r²SCAN run on orthorhombic Ca4MgSi2N6 [#70] finished: r2SCAN-calculated ε_inf = 4.70
r²SCAN run on hexagonal NaIrS2 [#194] finished: r2SCAN-calculated ε_inf = 8.48
r²SCAN run on rhombohedral trizinc tellurate (Zn3TeO6) [#146] finished: r2SCAN-calculated ε_inf = 4.18
r²SCAN run on rutile GeO2 [P42/mnm] finished: r2SCAN-calculated ε_inf = 4.01 [experiment: electronic permittivity = 4.1 (in the basal plane)]
r²SCAN run on orthorhombic tellurium(IV) chloride (TeCl4) [#43] finished: r2SCAN-calculated ε_inf = 4.05
r²SCAN run on Na2ZnGeS4 [Pc] finished: r2SCAN-calculated ε_inf = 4.26
r²SCAN run on rhombohedral rubidium dibromoiodate (RbIBr2) [#166] finished: r2SCAN-calculated ε_inf = 3.73
r²SCAN run on matlockite (PbClF) [P4/nmm] finished: r2SCAN-calculated ε_inf = 4.34
r²SCAN run on defect chalcopyrite HgGa2Se4 [I-4] finished: r2SCAN-calculated ε_inf = 7.54
r²SCAN run on tetragonal Cs2MgI4 [#139] finished: r2SCAN-calculated ε_inf = 3.25
r²SCAN run on normal spinel magnesium orthostannate [#227] finished: r2SCAN-calculated ε_inf = 3.51
r²SCAN run on LiSi2N3 [Cmc21] finished: r2SCAN-calculated ε_inf = 4.02